formula, symmetry, system, method, remark, result, observed
In4Ga4P5As3, "Cm, monoclinic", "ordered, space group Cm, 50% unlike pairs", GGA-PBE, -, volume 25 Å³/atom, -
RbTaO3, Amm2, -, GGA-PBE, doubtful, orientationally averaged effective hole mass (harmonic average) 1.549 mₑ, -
double perovskite Ba2MgWO6, -, -, r2SCAN meta-GGA, -, volume 13 Å³/atom, volume = 13.35 Å³/atom (diffraction)
AgCu2Sn, "F-43m, cubic", -, GGA-PBEsol, without LO-TO splitting, highest Γ-point phonon frequency 165 cm^-1, -
ZrN, "P-6m2, hexagonal", -, r²SCAN+rVV10, -, density of electronic states g(E) within roughly 0.2 eV on either side of the Fermi level 0.751 states/eV per atom, -
wurtzite CdSe, -, "biaxial ε_∥ = +0.75%, (0001) plane", GGA-PBEsol, without LO-TO splitting, highest Γ-point phonon frequency 184 cm^-1, -
Sn2RuTaO6, "Fm-3m, cubic", -, r2SCAN meta-GGA, -, density of electronic states g(E) within roughly 0.2 eV on either side of the Fermi level 0.279 states/eV per atom; electron spin polarization in an energy window around E_F -99.49 %; max. atomic spin moment m_s 0.783 μ_B, -
ScInO3, "R3c, rhombohedral", "biaxial ε_∥ = -1%, (0001) plane", PET-OMAD-S (machine-learned potential), -, strain energy per atom 2.303 meV/atom; direction-averaged in-plane stress σ_ip (positive for tension) -3.053 GPa, -
SnCuO2, -, 2D form, GGA-PBE, doubtful, density of electronic states g(E) within roughly 0.2 eV on either side of the Fermi level 0.268 states/eV per atom, -
Pb3ZrTi2O9, "P4/mmm, tetragonal", -, r2SCAN meta-GGA, -, theoretical minimum direct energy gap 1.964 eV, -
InAlN2, R3m, at 8 GPa, PBE0@PBE, -, theoretical minimum direct energy gap 2.690 eV, "Al0.5In0.5N (alloy, wurtzite, P63mc): optical gap = 2.56 eV (film, sputtered on sapphire, degenerate n-type 10^20-10^21 cm-3, Burstein-Moss shifted)"
WMo2ReS8, -, "sheet, +2.4% biaxial strain in its plane", GFN1-xTB (tight binding), -, density of electronic states g(E) within roughly 0.2 eV on either side of the Fermi level 0.276 states/eV per atom; strain energy per atom 11.35 meV/atom; avg. in-plane σ_2D (tension > 0) 2.412 N/m, -
RuNiSi4, "R-3m, rhombohedral", -, MACE-MPA-0 (machine-learned potential), -, lowest zone-center optical phonon frequency (negative if imaginary) 59.26 cm^-1, -
Sn4C9Si3, "P3m1, trigonal", "biaxial ε_∥ = +2.4%, (0001) plane", BLYP, -, density of electronic states g(E) within roughly 0.4 eV on either side of the Fermi level 0.156 states/eV per atom, -
Mg4NPCl2, I-4m2, -, HSE06@PBE, -, theoretical E_gap 2.6 eV, -
InTe, "C2/m, monoclinic", using the InSe cell parameters, PBE+D3, -, theoretical E_gap 0.0 eV, "unstrained InTe (I4/mcm): band gap = 0.22 eV (polycrystal, optical absorption)"
alpha-quartz SiO2, "P3221, trigonal", +2% biaxial (0001) strain at constant perpendicular cell length, GGA-PBEsol, without LO-TO splitting, highest Γ-point phonon frequency 1148 cm^-1, "unstrained SiO2 (P3221): highest zone-centre phonon = 1157 cm⁻¹ (1.5 K, infrared reflectivity fit)"
Pd2Ni2GeSi3, "Pm, monoclinic", -, rSCAN, doubtful: it includes the strain energy of another functional's geometry, formation energy from the elements -0.4 eV atom⁻¹, -
GeSi9, "R3m, rhombohedral", uniaxially strained by +2% along [1-100], GGA-PBE, -, orientationally averaged effective hole mass (harmonic average) 0.200 mₑ; strain energy per atom 3.877 meV/atom; uniaxial stress (tension positive) 3.034 GPa, -
ZrTiO4, "Cmmm, orthorhombic", "biaxial ε_∥ = +1%, (001) plane", DFT-LDA, -, theoretical minimum direct energy gap 2.147 eV, "unstrained ZrTiO4 (alloy, Pbcn): band gap = 3.65 eV (diffuse reflectance at room temperature)"
Li2ZrMn3O8, Cc, -, r2SCAN meta-GGA, -, net magnetic moment μ 0.0 μB per atom, -
Sn2CSi5, Cmm2, -, DFT-LDA, -, volume 20 Å³/atom, -
BeBr2, Ibam, -1.2% uniaxial strain along [001], PBE+D3(BJ), without LO-TO splitting, highest Γ-point phonon frequency 595 cm^-1, "unstrained BeBr2 (Ibam): highest zone-centre phonon = 585 cm⁻¹ (powder, Raman spectroscopy)"
MgZn3O4, "P3m1, trigonal", "biaxial ε_∥ = -0.8%, (0001) plane", HSE06@PBE, -, theoretical E_gap 3.0 eV, "Mg0.25Zn0.75O (alloy, wurtzite, P63mc): band gap = 3.8 eV (film, 300 K, optical absorption)"
W4SSe7, "Pm, monoclinic", "biaxial ε_∥ = -1%, (001) plane", GFN1-xTB (tight binding), -, theoretical minimum direct energy gap 1.426 eV, -
wurtzite BN, -, uniaxially strained by +1% along [0001], GGA-PBEsol, -, average lateral strain -0.055 %, -
AuMnC2O6, R-3, at 5 GPa, MACE-MPA-0 (machine-learned potential), -, volume 11 Å³/atom, -
WMoS2Se2, Pm, +3% uniaxial strain along [100], PBE+D3(BJ), -, lattice parameter along the a axis 5.743 Å; cell parameter along the b axis 3.201 Å; lattice parameter c 6.417 Å; mass density 7.384 g/cm^3; average nearest-neighbor distance 2.449 Å; min. W–1NN distance 2.410 Å, -
CdCl2, R-3m, +2% biaxial strain in the (0001) plane, PBE+D3(BJ), -, volume 26 Å³/atom, unstrained CdCl2 (R-3m): volume = 24.94 Å³/atom (diffraction)
1T-TaSe2, -, -, PBE+D3(BJ), -, density of electronic states g(E) within roughly 0.2 eV on either side of the Fermi level 0.482 states/eV per atom; ⟨v_F⟩ 5.717 10⁵ m/s; Hill shear modulus 36.53 GPa; VRH-averaged elastic modulus E 87.72 GPa; relative energy vs. the 2H polytype 10.74 meV/atom; Poisson's ratio ν_H in the Hill approximation 0.201, -
MnIn2O4, Fd-3m, -, PBE+U, -, max. atomic spin moment m_s 4.610 μ_B, -
MoSe2, -, 2D form, GGA-PBEsol, -, ionisation energy 5.4 eV, -